Simulation summary

According to PBEsol, TiCoNiSi6 in P3m1 has a density of states within about 0.4 eV of the Fermi level of 0.283 states/eV per atom.
According to GFN1-xTB (tight binding), GeCSi10 in Cm, monoclinic has a density of states within about 0.4 eV of the Fermi level of 0.122 states/eV per atom and an energy of mixing from GeSi5 and CSi5 in the C2/m structure of -21.65 meV/atom.
At the PBE level, the point defect Ir_Co (site 1 of 3) in RuCo5Al6 in P4/mmm, tetragonal (1 out of 10) shows a density of states within about 0.4 eV of the Fermi level of 0.389 states/eV per atom.
According to rVV10, the neutral point defect Vac_Te (site 1 of 3) in VMoSTe3 in P3m1, trigonal (calculated in a cell of 24 atoms) has a density of states within about 0.4 eV of the Fermi level of 0.463 states/eV per atom, a net spin moment of the cell of 0.082 μB and a largest spin moment on one atom of 0.313 μB.
At the PBEsol level, α-Ti2O3 (remark: doubtful) shows a density of states within about 0.4 eV of the Fermi level of 0.504 states/eV per atom.
At the PBEsol level, the neutral point defect V_Mg (next to 3 In and 9 Mg) in Mg5In in P-62m, hexagonal (calculated in a cell of 36 atoms) shows a density of states within about 0.4 eV of the Fermi level of 0.368 states/eV per atom.
According to PBE+D3(BJ), WVS2Se2 in P-6m2, hexagonal has a density of states within about 0.4 eV of the Fermi level of 0.276 states/eV per atom, a spin polarisation near the Fermi level of -9.70 % and a largest spin moment on one atom of 0.771 μB.
According to WC, Ti2Nb2Co3Ru in Fmmm, orthorhombic has a density of states within about 0.4 eV of the Fermi level of 0.946 states/eV per atom, a spin polarisation near the Fermi level of 18.89 % and a largest spin moment on one atom of 1.190 μB.
At the WC level, Ta3WN4 in P-6m2, hexagonal shows a density of states within about 0.4 eV of the Fermi level of 0.257 states/eV per atom.
At the LDA level, the neutral point defect V_Co (site 2 of 2) in Co3NiSi8 in Cmmm, orthorhombic (calculated in a cell of 24 atoms) shows a density of states within about 0.4 eV of the Fermi level of 0.285 states/eV per atom.
At the PBE level, Hf2CN in R-3m, rhombohedral shows a density of states within about 0.4 eV of the Fermi level of 0.211 states/eV per atom.
According to GFN1-xTB (tight binding), P substituting for Ge (site 5 of 7) in Ge7C in P3m1 (1 in 28) (remark: doubtful: the cells may differ in a second way, such as a distortion that only some of them made, so their differences needn't come from the stated change) has a density of states within about 0.4 eV of the Fermi level of 0.208 states/eV per atom.
According to PBEsol, ZrNi4As2 in P42/mnm, tetragonal has a density of states within about 0.4 eV of the Fermi level of 0.722 states/eV per atom.
At the AM05 level, the point defect Pb_Ga in LiPdGa2 in Fm-3m, cubic (1 out of 16) shows a density of states within about 0.4 eV of the Fermi level of 0.273 states/eV per atom.
According to PBEsol, a neutral Mo-on-Se antisite (4-fold site) in Mo4GaSe8 in F-43m (26-atom cell) (remark: doubtful) has a density of states within about 0.4 eV of the Fermi level of 0.386 states/eV per atom.
According to PBE, the point defect Zr_Hf in MoSi2-type Hf2Cu (1 out of 18) has a density of states within about 0.4 eV of the Fermi level of 0.605 states/eV per atom.
According to PBEsol, RuCoSi2 in P4/mmm, tetragonal has a density of states within about 0.4 eV of the Fermi level of 0.495 states/eV per atom.
At the optB88-vdW level, the point defect Mn_Ti (site 2 of 3) in Ti4Nb3Al9 in P4/mmm, tetragonal (1 out of 8) shows a density of states within about 0.4 eV of the Fermi level of 0.616 states/eV per atom, a spin polarisation near the Fermi level of -4.20 %, a net spin moment of the cell of 1.943 μB and a largest spin moment on one atom of 2.567 μB.
At the r2SCAN level, Pt5HgP in P4/mmm, tetragonal shows a density of states within about 0.4 eV of the Fermi level of 0.427 states/eV per atom.
According to PBEsol, the point defect Ag_Ni (next to 9 Ni and 3 Pd) in PdNi5 in C2/m, monoclinic (1 out of 30) has a density of states within about 0.4 eV of the Fermi level of 1.474 states/eV per atom, a spin polarisation near the Fermi level of -66.04 %, a net spin moment of the cell of 21.21 μB and a largest spin moment on one atom of 0.746 μB.
Measurements on LuFe2 (Fd-3m) find an ordered moment of 1.67 μB (for Fe, polarized neutron scattering). At the r2SCAN level, C15 LuFe2 in Fd-3m, cubic shows a density of states within about 0.4 eV of the Fermi level of 0.792 states/eV per atom, a spin polarisation near the Fermi level of -53.91 % and a largest spin moment on one atom of 2.436 μB.
According to PBE+D3(BJ), beta-AuSe has a density of states within about 0.4 eV of the Fermi level of 0.186 states/eV per atom.
According to PBEsol, HfNbN2 in P-6m2, hexagonal has a density of states within about 0.4 eV of the Fermi level of 0.355 states/eV per atom.
At the AM05 level, rock salt ThN shows a density of states within about 0.4 eV of the Fermi level of 0.464 states/eV per atom.
At the r2SCAN level, LaY2BiSe4 in P4/mmm shows a density of states within about 0.4 eV of the Fermi level of 0.472 states/eV per atom.
At the PBEsol level, face-centered cubic Ir shows a density of states within about 0.4 eV of the Fermi level of 0.938 states/eV per atom.
According to PBE, the point defect F_O (next to 2 Ir and 1 Ti) in TiIrO4 in Cmmm, orthorhombic (1 out of 16) has a density of states within about 0.4 eV of the Fermi level of 0.320 states/eV per atom.
According to PBE, the point defect Ge_As in Sr2AsH in P4/mmm, tetragonal (1 in every 8, with -1% equibiaxial strain parallel to (001) in the ordered crystal's frame) has a density of states within about 0.4 eV of the Fermi level of 0.135 states/eV per atom.
At the SCAN level, the point defect Bi_Zr (site 1 of 2) in ordered Hf0.25Zr0.75N in Pmmm, orthorhombic (16.7% Bi doping) shows a density of states within about 0.4 eV of the Fermi level of 0.298 states/eV per atom.
According to PBE, the point defect O_N (next to 6 Ti) in ordered Zr0.4Ti0.6N in R-3m, rhombohedral (20% O doping) has a density of states within about 0.4 eV of the Fermi level of 0.468 states/eV per atom.
At the PBE level, the point defect Cr_Mn in Sr2MnFeO6 in Fm-3m, cubic (1 out of 4) (remark: doubtful) shows a density of states within about 0.4 eV of the Fermi level of 0.346 states/eV per atom, a spin polarisation near the Fermi level of 5.32 %, a net spin moment of the cell of 22.89 μB and a largest spin moment on one atom of 2.955 μB.
At the PBE level, the point defect As_Si (next to 6 Co and 3 Ti) in TiCoSi in P-62m, hexagonal (16.7% As doping) shows a density of states within about 0.4 eV of the Fermi level of 0.787 states/eV per atom.